Computed values

Compound; Space group; System; Method; Remark; Cell volume per atom [A^3/atom]; measured
triclinic ordered In0.5Al0.5Sb0.25P0.25As0.5; No. 1; P1 ordered phase, 56% dissimilar pairs; PET-OMAD-S+D3(BJ) (machine-learned potential); -; 25.2; -
rock-salt InSe; Fm-3m; -; DFT-PBE; -; 26.0; -
TiCSi2O8; C2; -; DFT-r2SCAN; -; 12.0; -
orthorhombic ordered PbZr0.5Ti0.5O3; No. 25; (001)-plane biaxial strain: +0.5%; DFT-PBE; -; 14.4; -
orthorhombic ordered Sn0.5Ge0.5ScSbS4; No. 21; -; DFT-PBEsol; -; 22.1; -
YSc2In2N5; Immm; +1.6% biaxial strain in the (001) plane; DFT-r2SCAN; -; 12.9; -
wurtzite beryllium selenide; No. 186; -; GFN1-xTB (tight binding); -; 17.0; -
rhombohedral boron suboxide (B6O); No. 166; -; PBEsol+D3(BJ); -; 7.2; volume 7.34 Å³/atom (diffraction)
cubic ruthenium silicide RuSi2; No. 225; -; MS2; -; 15.1; -
tetragonal intermetallic Ti2Ag; No. 139; external pressure of 1.5 GPa; SevenNet-l3i5 (machine-learned potential); -; 17.2; -
NaFeN; P63mc; -; PET-OMat-S+D3(BJ) (machine-learned potential); -; 12.5; -
rock-salt niobium nitride; -; -; DFT-PBEsol; -; 10.4; volume 10.57 Å³/atom (diffraction)
monoclinic ordered Na0.5Li0.5C; No. 15; (001)-plane biaxial strain: -0.75%; DFT-PBE; -; 14.9; -
rhombohedral ordered Zr0.8Ti0.2N; No. 166; (0001)-plane biaxial strain: +1%; DFT-PBEsol; -; 11.5; -
RuCoIr; P3m1; -; MACE-MPA-0 (machine-learned potential); not the ground state; 13.3; -
orthorhombic MnNiGe; Pnma; -; DFT-PBE; -; 13.1; -